W3MoO12 (R-3) / DFT (PBE) / lowest optical phonon at the zone centre (negative if imaginary): -326.8 cm⁻¹
VZn3 (Pm-3m) / rSCAN / density of states within about 0.2 eV of the Fermi level: 0.461 states/eV per atom / mean Fermi velocity: 3.860 10⁵ m/s
zinc-blende AsGa / CHGNet 0.3.0+D3(BJ) (machine-learned potential) (remark: without LO-TO splitting) / highest zone-center phonon: 174 cm⁻¹; vs lab value: highest zone-centre phonon 269.1 cm⁻¹ (polycrystal, 295 K, micro-Raman)
AlP (P-6m2) / GFN1-xTB (tight binding) / energy relative to the wurtzite structure: 325.8 meV/atom
PtSi (Pnma), on the lattice of TiSi / DFT (PBE) / density of states within about 0.4 eV of the Fermi level: 0.478 states/eV per atom
Sb2Se3 (Pnma), -1% uniaxial strain along [001] / PBE+D3(BJ) / hole mass (harmonic mean over directions): 0.391 m_e / energy relative to the unstrained cell: 0.415 meV/atom / uniaxial stress, positive in tension: -0.482 GPa
monoclinic HfO2 (P21/c), +1% biaxial strain in the (001) plane / DFT (PBE) / hole mass (harmonic mean over directions): 2.323 m_e / mean in-plane stress, positive in tension: 3.951 GPa
Mo3Nb (P-1) / DFT (PBEsol) / density: 10.01 g/cm³ / mean distance to the nearest neighbour: 2.719 Å / lattice constant a: 5.245 Å / lattice constant b: 5.248 Å / lattice constant c: 5.463 Å
Co3Fe13 (P4/mmm) / WC / density of states within about 0.4 eV of the Fermi level: 0.763 states/eV per atom / spin polarisation near the Fermi level: 7.40 % / largest spin moment on one atom: 2.537 μB
NaH4N3C3O4 (P-1), +2% uniaxial strain along [001] / PBE+D3(BJ) / computed smallest direct gap: 4.637 eV; vs lab value: unstrained NaH4N3C3O4 (P-1): optical gap 5.06 eV (powder, UV/Vis absorption edge)
wurtzite CSi, started as wurtzite / revPBE / computed smallest direct gap: 4.268 eV; vs lab value: CSi (3C, F-43m): smallest direct gap 5.8 eV (X5v-X1c critical point transition, assigned with band calculation, reflectivity)
BaO6SrTi2 (P4/mmm), +2% uniaxial strain along [110] / DFT (PBE) (remark: doubtful) / hole mass (harmonic mean over directions): 1.201 m_e